Computed values

Calculations on a sheet of MoTlOI4 in C2 (1 layer) with HISS (remark: not the ground state) yield a calculated VBM–CBM gap of 1.62 eV. Calculations on the (1 1 0) face of SrV3O8 in No. 12 (9.3 Å slab) with HSE yield a calculated VBM–CBM gap of 2.58 eV. With r²SCAN, we obtain for the (1 0 0) face of KAg3Te2 in No. 12 (15.7 Å slab) an ionization energy of 4.08 eV. With HSE, we obtain for scandium sesquitelluride (Sc2Te3) in No. 70 a mean atomic volume of 30.1 Å3/atom. Experiment gives Sc2Te3 (Fddd) a volume of 29.41 Å³/atom (298 K, diffraction).